How well do first-principles methods describe PdGa5 (I4/mcm)?

Lattice constant c
- expt.: 10.003 Å (Ga5Pd type)
- calculated, PBEsol: 9.944 Å
- calculated, r2SCAN: 9.927 Å

Lattice constant a
- expt.: 6.435 Å (powder XRD)
- calculated, r2SCAN: 6.428 Å
- calculated, PBEsol: 6.398 Å

Debye temperature
- expt.: 304 K (single crystal, calorimetric, T³ term of normal-state heat capacity)
- calculated, r2SCAN: 315 K